- orthorhombic AlMn<sub>3</sub>Nb<sub>2</sub> in Cmmm: PBEsol net magnetic moment 0.27 μB/atom
- orthorhombic C<sub>2</sub>H<sub>6</sub>Br<sub>5</sub>SeTa in Cmc2<sub>1</sub>: mBEEF (remark: doubtful) mean electron effective mass 4.18 m_e
- orthorhombic As<sub>2</sub>K<sub>2</sub>Sn in Ibam: PET-MAD-S 1.6 (machine-learned potential) lowest optical phonon at the zone centre (negative if imaginary) 41.43 cm⁻¹
- tetragonal CoNi<sub>6</sub>Sb in P4/mmm: PBEsol volume 11.5 Å³/atom
- orthorhombic ordered Mg<sub>0.4</sub>Zn<sub>0.6</sub>Se in Imm2: HSE06 computed smallest direct gap 2.775 eV
- Zn5SeTe4 in I-4: PBEsol elastic constant C13 42.46 GPa, elastic constant C33 74.22 GPa, elastic constant C44 33.64 GPa, Poisson's ratio (Hill average) 0.297, longitudinal speed of sound in a polycrystal 3.902 km/s, transverse speed of sound in a polycrystal 2.096 km/s
- Al3NiRu in P3m1: PET-OMat-S (machine-learned potential) lowest optical phonon at the zone centre (negative if imaginary) 182.0 cm⁻¹
- 2H-CuO<sub>2</sub>Y in P6<sub>3</sub>/mmc, +2.4% biaxial strain in the (10-10) plane: LAK computed smallest direct gap 3.096 eV
- tetragonal AlHf<sub>2</sub>NbO<sub>8</sub> in I-4m2: AM05 hole mass (harmonic mean over directions) 2.100 m_e
- trigonal CGd<sub>2</sub>N<sub>2</sub>O<sub>2</sub> in P-3m1, -0.8% biaxial strain in the (0001) plane: HSE06 net magnetic moment 2.00 μB/atom
- cubic Cu<sub>7</sub>Nb in Fm-3m: PET-OMat-S (machine-learned potential) formation energy 0.23 eV/atom
- triclinic Ag<sub>4</sub>CdHgS<sub>4</sub>Se<sub>4</sub>Sn<sub>2</sub> in P1, at 1 GPa: HSE06 volume 26.0 Å³/atom
- monoclinic C<sub>4</sub>H<sub>8</sub>CuN<sub>2</sub>O<sub>4</sub> in P2<sub>1</sub>/c, at 2 GPa: PET-OMat-S+D3(BJ) (machine-learned potential) volume 7.7 Å³/atom; vs measured: C4H8CuN2O4 (P21/c) at ambient pressure: volume = 8.43 Å³/atom (298 K, diffraction)
- tetragonal Hf<sub>4</sub>MnPd<sub>3</sub> in P4/mmm: r2SCAN+rVV10 volume 17.2 Å³/atom
- monoclinic Au<sub>2</sub>Cl<sub>8</sub>CsK in C2: r2SCAN (remark: doubtful) mean electron effective mass 6.77 m_e
- trigonal C<sub>4</sub>HfSi<sub>2</sub>W in P3m1, P3m1 order with 20% unlike pairs: HSE06 computed band gap 0.00 eV
- tetragonal PbSrTe<sub>2</sub> in P4/mmm: r2SCAN volume 36.4 Å³/atom
- Zn2SSe in Cm: GW (G₀W₀@PBE) computed smallest direct gap 2.826 eV
- triclinic C<sub>16</sub>H<sub>12</sub>N<sub>2</sub>O<sub>8</sub>PtS<sub>4</sub> in P-1, at 6 GPa: r2SCAN+D3(BJ) longest distance from Pt to its first shell of neighbours 2.297 Å, change in volume -17.30 %
- MgV3O8 in C2/m: HSE06 largest spin moment on one atom 0.970 μB
- Ni7Mg in Fm-3m: PBEsol lattice constant a 7.038 Å, density 8.291 g/cm³, mean distance to the nearest neighbour 2.488 Å, shortest distance from Ni to its first shell of neighbours 2.488 Å, longest distance from Ni to its first shell of neighbours 2.488 Å
- monoclinic Hf<sub>2</sub>MgN in C2/m: PET-OMat-S (machine-learned potential) bulk modulus 108 GPa
- monoclinic TaTiW<sub>4</sub> in C2/m, -1.6% uniaxial strain along [010]: r2SCAN volume 16.2 Å³/atom
- cubic CoMnSnZr in F-43m: BEEF-vdW (remark: without LO-TO splitting) highest zone-center phonon frequency 230 cm-1